TlPtBiO₆ (P312) by r²SCAN -> V/N 13.2 Å^3/atom
Pd₆BBi₂ (Fm3̄m) by HSE -> V/N 16.5 Å^3/atom
Ca₃Al₃Sn₂NbO₁₄ (P321) by GGA-PBEsol -> V/N 12.6 Å^3/atom
Mg2Y3 (P4/mmm) by GGA-PBEsol -> V/N 27.5 Å^3/atom
Ca₂AlBiO₆ (I4/m) by OFR2 -> V/N 11.8 Å^3/atom
ordered GaTe₀.₅S₀.₅ (R3m), -1% uniaxial strain along [1-100] by PBEsol+D3 -> V/N 25.2 Å^3/atom
SnPbGe₃Si (Cm), Cm order with 57% unlike pairs by r²SCAN -> V/N 27.0 Å^3/atom
Ba₂Zn₂Pb (C2/c) by HSE -> V/N 32.4 Å^3/atom
HRhS2 (Pmn21) by rev-vdW-DF2 -> V/N 15.8 Å^3/atom
MgSnBr₆ (P312) by r²SCAN -> V/N 28.3 Å^3/atom
K₂LaYO₄ (P2/m) by r²SCAN -> V/N 17.3 Å^3/atom
Ba5Mg (P-62m) by HSE -> V/N 57.6 Å^3/atom
ordered Ga₀.₈₇₅Al₀.₁₂₅S (P3m1), -1% biaxial strain in the (0001) plane by HSE06+D3 -> V/N 21.7 Å^3/atom
Ti₂Co₂Al (Immm) by EAM (force field) (remark: doubtful: it relaxed to a cell whose proportions differ from the given one's by over 8%) -> V/N 15.4 Å^3/atom
BeO (Fm-3m) by LDA -> V/N 5.7 Å^3/atom [experiment: BeO (P63mc): volume = 6.90 Å³/atom (diffraction)]
ordered MgZr₀.₅Ti₀.₅O₃ (R3), +3% biaxial strain in the (11-20) plane by rigid-ion Morse (force field) -> V/N 11.4 Å^3/atom